Within PET-MAD-S 1.6 (machine-learned potential), AlSiSbN4 (R3, no. 146) is found to have a V/N of 17 Å3/atom.
Within r2SCAN+D3(BJ), TiPt2SSe5 (Cm, no. 8) is found to have a V/N of 21 Å3/atom.
Cu3Au-type Ni3Sn (-0.5% biaxial strain in the (001) plane) was studied in optB88-vdW, where its V/N equals 13 Å3/atom. In the lab, unstrained Ni3Sn (Pm-3m) shows a volume of 13.03 Å³/atom (diffraction).
Within r2SCAN, HfZr2SiO8 (Immm, no. 71) is found to have a V/N of 11 Å3/atom.
Within BLYP, wurtzite manganous sulfide (at 1 GPa) (remark: not the ground state) is found to have a V/N of 23 Å3/atom. When MnS (F-43m) at ambient pressure is measured, the volume is 21.95 Å³/atom (diffraction).
Within r2SCAN, trirutile MgBi2O6 (+1% biaxial strain in the (001) plane) is found to have a V/N of 13 Å3/atom.
Ni2Pd4Cu3Sn3 (P3m1) (at 4 GPa) was studied in PBEsol, where its V/N equals 14 Å3/atom.
Within r2SCAN+D3(BJ)-ATM, V4ZnC2As (P-6m2) (-1.5% uniaxial strain along [11-20]) is found to have a V/N of 12 Å3/atom.
Within PBEsol, YTi3N4 (P63/mmc, no. 194) is found to have a V/N of 10 Å3/atom.
Within MACE-MPA-0 (machine-learned potential), Ge2Si11C (Imm2) (+0.8% biaxial strain in the (100) plane) is found to have a V/N of 19 Å3/atom.
CaNaAuGeS4 (C2, no. 5) was studied in MACE-MPA-0 (machine-learned potential), where its V/N equals 24 Å3/atom.
cadmium manganite (Imma, no. 74) was studied in PBEsol, where its V/N equals 11 Å3/atom.
MnFeCd (Pnma, no. 62) was studied in PBEsol, where its V/N equals 14 Å3/atom.
Within PBEsol, TaPt5 (C2/m) is found to have a V/N of 15 Å3/atom.
Cu3GeTe4 (I-42m, no. 121) was studied in r2SCAN, where its V/N equals 26 Å3/atom.
CdSn4Se5 (I4/mmm) was studied in optPBE-vdW, where its V/N equals 28 Å3/atom.